First-principles data

Formula	Space group	measured	Theory	Result
LiPd₄InSi	P4/mmm	-	PBEsol	density 9.02 g/cc; N(EF) 0.23 per eV per atom
Tl₄ZnCl₆	Pmn2₁	-	r2SCAN+rVV10	average volume per atom 28.2 Å3/atom
gold monocyanide	P6mm	-	rev-vdW-DF2	calculated bandgap energy 1.06 eV
Na₂CaTa₂O₇	I4/mmm	-	HSE06	calculated bandgap energy 3.62 eV
zinc phosphorus triselenide	P3̄1m	-	r2SCAN	conduction-band density of states effective mass 0.21 m_e; lightest principal electron mass 0.15 m_e; electron effective mass in the heaviest direction 0.45 m_e; vertical energy gap from the conduction band edge to the next band up 1.06 eV; m*_DOS,h 0.98 m_e; minimum eigenvalue of the hole effective-mass tensor 0.42 m_e
LuMg₂Zn₄	I4/mmm	-	PBE	ΔEf -0.19 eV per atom
Cs₂CrVBr₆	I4/mmm	-	r2SCAN+U+rVV10	density 4.62 g/cc
PbHg₂F₆	I4/mmm	-	HSE06	calculated Eg (direct) 3.65 eV
Ti₂Be₂Al	Fdd2	-	r2SCAN	average volume per atom 13.4 Å3/atom
MgRhCuSn	F-43m	-	r2SCAN+rVV10, from the optical spectrum	plasma frequency of the conduction electrons 6.91 eV
CuTe2Br	P21/c	optical gap = 1.2 eV (single crystal, 298 K, spectral reflectance)	HSE06	calculated Eg (direct) 1.58 eV
BiTeI	F-43m	BiTeI (P3m1): electronic permittivity = 19 (in the basal plane)	r2SCAN	ion-clamped dielectric constant 8.53